Simulation summary

SevenNet-0 (machine-learned potential) predicts that Al2GeSiO7 [#8] (remark: without LO-TO splitting) has a highest zone-center phonon frequency of 1082 cm-1.
MACE-MPA-0+D3(BJ) (machine-learned potential) gives ordered In0.4Al0.6P0.4As0.6 [#160] (at 4 GPa) (remark: without LO-TO splitting) a highest zone-center phonon frequency of 444 cm-1.
PBE gives CaCd2Sb2 [P-3m1] (on the lattice of CaMn2Sb2) (remark: without LO-TO splitting) a highest zone-center phonon frequency of 192 cm-1.
PBEsol gives PdFe [Pm-3m] (on the lattice of CoFe) (remark: without LO-TO splitting) a highest zone-center phonon frequency of 279 cm-1.
rev-vdW-DF2 predicts that Pb2In2Se5 [#164] (remark: without LO-TO splitting) has a highest zone-center phonon frequency of 182 cm-1.
SevenNet-0 (machine-learned potential) predicts that ordered Ge1.5Si1.5N4 [#166] (remark: without LO-TO splitting) has a highest zone-center phonon frequency of 846 cm-1.
GFN1-xTB (tight binding) gives ordered AlP0.5As0.5 [#115] (remark: without LO-TO splitting) a highest zone-center phonon frequency of 389 cm-1.
In the lab, Ge (diamond cubic, Fd-3m) shows a highest zone-centre phonon of 300.5 cm⁻¹ (300 K, micro-Raman spectroscopy). GFN1-xTB (tight binding) gives 4H-germanium (remark: without LO-TO splitting) a highest zone-center phonon frequency of 228 cm-1.
MACE-MPA-0+D3(BJ) (machine-learned potential) predicts that CdZn2Sc2O6 [#160] (remark: without LO-TO splitting) has a highest zone-center phonon frequency of 637 cm-1.
LDA predicts that ScHfCu2 [#123] (remark: without LO-TO splitting) has a highest zone-center phonon frequency of 235 cm-1.
Measurements on unstrained Si3N4 (P63/m) find a highest zone-centre phonon of 1047 cm⁻¹ (Raman). non-SCC DFTB (tight binding) predicts that beta-Si3N4 [P63/m] (+2.4% biaxial strain in the (0001) plane, other dimensions held) (remark: without LO-TO splitting) has a highest zone-center phonon frequency of 1028 cm-1.
MACE-MPA-0 (machine-learned potential) predicts that ordered Mg0.5Cd0.5SnO3 [#146] (remark: without LO-TO splitting) has a highest zone-center phonon frequency of 601 cm-1.
PBE+D3(BJ) gives MgAl2As2 [#166] (remark: doubtful; without LO-TO splitting) a highest zone-center phonon frequency of 433 cm-1.
In experiments on unstrained SiO2 (P42/mnm), the highest zone-centre phonon is 966.2 cm⁻¹ (Raman). PET-OMAD-S+D3(BJ) (machine-learned potential) predicts that high cristobalite (silicon(IV) oxide) (+2.4% uniaxial strain along [111]) (remark: without LO-TO splitting) has a highest zone-center phonon frequency of 1177 cm-1.
In experiments on InP (zinc blende (B3), F-43m), the highest zone-centre phonon is 306.9 cm⁻¹ (confocal micro-Raman). PET-OMat-S (machine-learned potential) gives NaCl-type indium monophosphide (remark: without LO-TO splitting) a highest zone-center phonon frequency of 131 cm-1.
MACE-MPA-0 (machine-learned potential) predicts that TaSbO5 [Pm] (remark: doubtful; without LO-TO splitting) has a highest zone-center phonon frequency of 854 cm-1.
SevenNet-l3i5 (machine-learned potential) gives PbSn2Se3 [P-3m1] (-3% uniaxial strain along [0001]) (remark: without LO-TO splitting) a highest zone-center phonon frequency of 152 cm-1.
PBEsol predicts that TlCuO [#95] (remark: without LO-TO splitting) has a highest zone-center phonon frequency of 657 cm-1.
PET-OMat-S (machine-learned potential) gives YScIn2N4 [#25] (remark: without LO-TO splitting) a highest zone-center phonon frequency of 555 cm-1.
LDA predicts that ordered InP0.5As0.5 [#115] (-2% uniaxial strain along [001]) (remark: without LO-TO splitting) has a highest zone-center phonon frequency of 309 cm-1.
When Si0.5Ge0.5 (diamond-type random alloy, Fd-3m) is measured, the highest zone-centre phonon is 490 cm⁻¹ (film, 300 K, Raman scattering). Tersoff (force field) gives wurtzite Si0.5Ge0.5 (-1.6% biaxial strain in the (0001) plane) (remark: without LO-TO splitting) a highest zone-center phonon frequency of 464 cm-1.
MACE-MPA-0 (machine-learned potential) predicts that GeSb2S4 [#119] (remark: without LO-TO splitting) has a highest zone-center phonon frequency of 225 cm-1.
MACE-MPA-0 (machine-learned potential) gives ordered Ba0.25Ca0.75O [#12] (remark: without LO-TO splitting) a highest zone-center phonon frequency of 443 cm-1.
PBEsol predicts that PbZnSeTe [#160] (remark: without LO-TO splitting) has a highest zone-center phonon frequency of 190 cm-1.
MACE-MPA-0 (machine-learned potential) gives ordered ScGa0.5Al0.5O3 [#8] (remark: without LO-TO splitting) a highest zone-center phonon frequency of 718 cm-1.
MACE-MPA-0 (machine-learned potential) predicts that CoAgAl5 [#8] (remark: without LO-TO splitting) has a highest zone-center phonon frequency of 315 cm-1.
r2SCAN gives strontium disilicide [#191] (remark: without LO-TO splitting) a highest zone-center phonon frequency of 412 cm-1.
r2SCAN predicts that Al2NP [P3m1] (remark: without LO-TO splitting) has a highest zone-center phonon frequency of 665 cm-1.
PBEsol predicts that SnSi11 [P-4m2] (remark: without LO-TO splitting) has a highest zone-center phonon frequency of 495 cm-1.
PBE gives ordered Sr0.5Ca0.5S [#166] (remark: without LO-TO splitting) a highest zone-center phonon frequency of 250 cm-1.
r2SCAN+rVV10 predicts that ordered W0.25Mo0.75O3 [#6] (+2.4% biaxial strain in the (001) plane) (remark: without LO-TO splitting) has a highest zone-center phonon frequency of 1057 cm-1.
PBE predicts that ordered W0.5Mo0.5O3 [#99] (at 6 GPa) (remark: without LO-TO splitting) has a highest zone-center phonon frequency of 1034 cm-1.